First-principles data

According to revPBE+D3, Ti2Na2Sb2O (space group #139) has an a-axis lattice constant of 4.097 Å and a c of 16.016 Å. In the lab, it shows a = 4.144, c = 16.561 Å.
At the HSEsol level, CsCl-type AuCs shows a volume per atom of 37.6 Å3/atom. As measured, it has a volume of 38.71 Å³/atom (diffraction).
At the AM05 level, alpha-WSi2 shows a ΔEf of -0.50 eV/atom. In the lab, it shows a formation enthalpy of -22.2 kcal/mol (298 K).
According to vdW-DF2, α-La2S3 has a volume per atom of 27.1 Å3/atom. As measured, La2S3 (Pnma) has a volume of 25.78 Å³/atom (diffraction).